Calculated properties

According to Boltzmann equation in PET-MAD, on a structure that the potential relaxed and DFT didn't, SnGeO4 [Cmmm] (temperature: 300, grain: 20) has a mean phonon thermal conductivity κ_ph at 300 K and 20 nm grain size from the Boltzmann transport equation with a machine-learned interatomic potential of 10.23 W/m·K.
According to phonons alone in r²SCAN, at 300 K, Na2NiBeGa4As3 [R3m] (spin-orbit: if heavy) has a phonon-limited electrical resistivity at 300 K (r2SCAN, including any spin-orbit correction) of 28.23 μΩ-cm and an electronic mean free path ℓ at T = 300 K from r²SCAN, with any spin–orbit coupling correction included of 20.1 nm.
According to r2SCAN, Cs2Au3 [Immm, orthorhombic] has a principal plasma energy ratio ħω_p,mid/ħω_p,max of 0.94, an integrated solar absorptance A_sol of an optically flat surface of 62 %, a luminous transmittance in daylight (10 nm film) of 57 %, a −ε_1/ε_2 at 633 nm of 0.00, a reflectance at 633 nm of 36 % and an absolute reflectance anisotropy between polarizations at 633 nm of 32 points.
At the isotropic Eliashberg theory in PBEsol level, Pd4Be7Si [P-3m1, trigonal] shows an isotropic Eliashberg T_c of 1.1 K.
At the HSE06 level, cubic perovskite barium tin oxide (temperature: 300, grain: 20) shows a phonon thermal conductivity along c at 300 K from Boltzmann transport calculations with the HSE06 hybrid functional of 7.97 W/m·K. In the lab, it shows a thermal conductivity of 13.2 W/(m K) (single crystal, 300 K, 3-omega).
At the r²SCAN+rVV10 level, Li2Ag4PbBr8 [P-3m1, trigonal] shows a shear modulus G of 12 GPa and an elastic modulus of 31 GPa.
At the r²SCAN's bands fitted to HSE06's (with spin-orbit coupling) level, CuZnAuSiTe4 [I-4, tetragonal] (temperature: 300, bands: hse06, carriers: electrons, doping: 19) shows an E_g used (HSE06+SOC) of 0.83 eV.
According to r2SCAN, TiPdPb [P-4m2] has a calculated electronic band gap of 0.25 eV.